tetragonal V₂Ir₃Cd (P4/mmm) / PET-OMAD-S (machine-learned potential) / volume: 14.4 Å³/atom
rhombohedral CaAgCl₆ (R3̄m) / DFT-LDA / volume: 25.7 Å³/atom
C4TeS5 (Pc), at 2 GPa / rVV10 / volume: 18.4 Å³/atom
orthorhombic Mg₂AuInS₄ (Pmm2) / PET-OMAD-S (machine-learned potential) / volume: 23.2 Å³/atom
Cd2SnGeAs4 (Fmm2) / r²SCAN / volume: 26.9 Å³/atom
rhombohedral BaSrIn₂ (R3m) / SOGGA / volume: 36.6 Å³/atom
triclinic BaK₂GeSSe₃ (P1) / r²SCAN / volume: 30.2 Å³/atom
HfTiCSi (R3m) / GGA-PBEsol / volume: 14.0 Å³/atom
PbSn4Te5 (C2/m) / r²SCAN / volume: 32.9 Å³/atom
tetragonal Pb₂SeS (P4/mmm) / AM05 / volume: 27.4 Å³/atom
orthorhombic TiSi₂O₆ (C222) / MACE-MPA-0 (machine-learned potential) / volume: 15.9 Å³/atom
monoclinic SrCaZr₃O₈ (Cm) / GGA-PBEsol / volume: 14.6 Å³/atom
monoclinic Co₃PdNi₄ (C2/m), 5 GPa / GGA-PBEsol / volume: 10.7 Å³/atom
orthorhombic MgY₂Se₄ (Fmm2) / r²SCAN (remark: doubtful: a label or description may not fit the structure that was computed) / volume: 26.3 Å³/atom
triclinic BaAg₂SnTeS₂Se (P1) / SevenNet-l3i5 (machine-learned potential) / volume: 29.1 Å³/atom
trigonal Rh₃CuAl₂ (P3m1) / mBEEF / volume: 13.4 Å³/atom
rhombohedral KBiSTe (R3m), R3m configuration, 33% heteroatomic pairs / PET-OMAD-S+D3(BJ) (machine-learned potential) / volume: 29.4 Å³/atom
orthorhombic ScPd (Cmmm) / SCAN / volume: 17.6 Å³/atom [measured: ScPd (Pm-3m): volume = 17.69 Å³/atom (diffraction)]
orthorhombic Ca₂Pt₂In (Immm) / r2SCAN+SOC / volume: 22.5 Å³/atom
tetragonal Nb₃Ni₄ (I4/mmm) / CHGNet 0.3.0 (machine-learned potential) / volume: 14.1 Å³/atom
tetragonal Ti₄Mn₃Fe (P4/mmm), +3% isotropic strain within the (100) plane / GGA-PBEsol / volume: 13.1 Å³/atom
NaReF6 (Fm-3m) / r²SCAN / volume: 17.8 Å³/atom
BeMnTe2 (I-42d) / r²SCAN / volume: 26.7 Å³/atom
K2BaMnV2O8 (P-3m1) / HSE / volume: 15.0 Å³/atom [measured: volume = 15.02 Å³/atom (293 K, diffraction)]